{"compound": "MgHg2S3", "space_group": "Cm", "method": "r2SCAN", "atomic volume [Å³ per atom]": 24.8}
{"compound": "CMn2", "space_group": "P-3m1", "method": "PBEsol", "atomic volume [Å³ per atom]": 9.5}
{"compound": "SrCa3Mg4", "space_group": "P4/mmm", "method": "HSE06", "atomic volume [Å³ per atom]": 33.1}
{"compound": "face-centered cubic Rh", "system": "(110) biaxial strain, ε = +2%", "method": "PBEsol", "atomic volume [Å³ per atom]": 13.9, "measured": "unstrained Rh (Fm-3m): volume = 13.75 Å³/atom (diffraction)"}
{"compound": "Ba2Zn2PSbO", "space_group": "Cm", "method": "PBEsol", "atomic volume [Å³ per atom]": 23.0}
{"compound": "Pd2CuSn4", "space_group": "R-3m", "system": "(11-20) biaxial strain, ε = +1%", "method": "WC", "atomic volume [Å³ per atom]": 21.0}
{"compound": "KLaZrSnO6", "space_group": "I-4", "method": "PBEsol", "atomic volume [Å³ per atom]": 13.5}
{"compound": "Ta2AsP", "space_group": "Imm2", "system": "Imm2 configuration, 50% heteroatomic pairs", "method": "PBEsol", "atomic volume [Å³ per atom]": 16.3}
{"compound": "RbAgC2", "space_group": "P4/mmm", "method": "HSE06", "atomic volume [Å³ per atom]": 27.6}
{"compound": "CaAuBi", "space_group": "P63/mmc", "method": "PBEsol", "atomic volume [Å³ per atom]": 26.3, "measured": "CaAuBi (F-43m): volume = 26.80 Å³/atom (diffraction)"}
{"compound": "Hf2ZrCr3N6", "space_group": "P-62m", "method": "r2SCAN", "atomic volume [Å³ per atom]": 10.0}
{"compound": "Ta3NbW2Ag2", "space_group": "Pmm2", "method": "r2SCAN+rVV10", "atomic volume [Å³ per atom]": 17.1}
{"compound": "Sn2Ge5Se7", "space_group": "R-3m", "system": "(0001) biaxial strain, ε = +1.5%", "method": "MACE-MPA-0 (machine-learned potential)", "atomic volume [Å³ per atom]": 24.3}
{"compound": "HfRhAgSn", "space_group": "F-43m", "method": "HSE06", "atomic volume [Å³ per atom]": 17.8}
{"compound": "LiVPtHg", "space_group": "F-43m", "method": "HSE12+SOC", "atomic volume [Å³ per atom]": 14.9}
{"compound": "NaBe4As3", "space_group": "R-3m", "method": "SevenNet-l3i5 (machine-learned potential)", "atomic volume [Å³ per atom]": 16.3}